Computed values

Crystal	Symmetry	System	Theory	Remark	Result	lab value
silver bismuth chloride (AgBiCl₄)	-	sheet, +4% uniaxial strain along a shortest lattice vector, other dimensions held	LDA	-	effective mass of electrons 0.53 m_e	-
tetragonal ordered Sn₀.₁Si₀.₉	I-4	-	GFN1-xTB (tight binding)	without LO-TO splitting	highest Γ-point phonon frequency 459 cm⁻¹	-
monoclinic InBN₂	Cm	+3% uniaxial strain along [010]	PBEsol	-	average volume per atom 11.5 Å³/atom	-
Sn4S7Se	P3m1	-	PBE+D3(BJ)	-	average volume per atom 22.9 Å³/atom	-
tetragonal strontium calcium titanium oxide (SrCaTiO₄)	I4mm	-1% biaxial strain in the (001) plane	PBE	doubtful	effective mass of electrons 0.60 m_e	-
RuSi2	Fm-3m	-	CHGNet 0.3.0 (machine-learned potential)	-	lowest zone-center optical phonon frequency (negative if imaginary) -86.03 cm⁻¹	-
monoclinic indium silver oxide (InAg₇O₄)	P2/m	-	PBE	-	effective mass of electrons 0.68 m_e	-
cassiterite (SnO₂)	-	+3% uniaxial strain along [001]	MS2	-	effective mass of electrons 0.17 m_e	unstrained SnO2 (P42/mnm): electron mass = 0.3 m_e (density-of-states)
trigonal Ga₂S₂Se	P-3m1	-	rev-vdW-DF2	-	calculated VBM–CBM gap 0.00 eV	-
trigonal Nb₅MoC₃B₃	P3m1	-	PET-MAD-S 1.6 (machine-learned potential)	-	lowest zone-center optical phonon frequency (negative if imaginary) 83.57 cm⁻¹	-
trigonal InGe₂SbTe₅	P3m1	-	MS2	-	calculated minimum direct band gap 0.654 eV	-
copper bromide (CuBr₂)	-	sheet	PBEsol	-	electronic density of states near the Fermi level (within about 0.2 eV) 1.196 states/eV per atom; spin polarization near EF -65.17 %; maximum local spin moment 0.410 μ_B	-
orthorhombic CrSBr	Pmmn	-	LDA	-	maximum local spin moment 2.757 μ_B	ordered moment = 3.09 μB (orthorhombic FeOCl-type, for Cr, 1.8 K, neutron powder diffraction)
Nb	Fm-3m	-	GFN1-xTB (tight binding)	-	average volume per atom 19.2 Å³/atom	Nb (Im-3m): volume = 17.98 Å³/atom (diffraction)
AlIn2GaAs4	P-42m	-	PBEsol	doubtful: the gap is so narrow that the bands may be inverted	effective mass of electrons 0.02 m_e	-
orthorhombic Co₅Pd intermetallic	Amm2	-1.5% biaxial strain in the (001) plane	AM05	-	electronic density of states near the Fermi level (within about 0.4 eV) 0.951 states/eV per atom; spin polarization near EF -52.68 %; maximum local spin moment 1.685 μ_B	-
hexagonal hafnium molybdenum nitride (HfMoN₂)	P-6m2	-	WC	without LO-TO splitting	highest Γ-point phonon frequency 614 cm⁻¹	-
InGa3Al2Sb6	P3m1	-	r2SCAN	-	average volume per atom 30.1 Å³/atom	-
monoclinic GeZrO₄	P2₁/m	-2% uniaxial strain along [010]	PBEsol	-	calculated VBM–CBM gap 3.53 eV	-
Sb₂SSeI₂	-	sheet, -3% biaxial strain in its plane	PBE+D3(BJ)	-	valence band maximum below the vacuum level 6.00 eV	-
hexagonal hafnium tungsten nitride (HfWN₂)	P-6m2	-	BLYP+SOC	-	electronic density of states near the Fermi level (within about 0.2 eV) 0.187 states/eV per atom; average band velocity magnitude at EF 2.381 10⁵ m/s	-
TaNbCo6	P4/mmm	-	r2SCAN	-	electronic density of states near the Fermi level (within about 0.2 eV) 0.816 states/eV per atom	-
tetragonal rubidium potassium silver oxide (Rb₃K₃Ag₂O₂)	P4mm	-	PBE	-	average volume per atom 34.0 Å³/atom	-
tetragonal perovskite BaTiO₃	-	-	PBEsol	-	relative energy E_rel (reference: Pm-3m structure) -2.78 meV per atom	-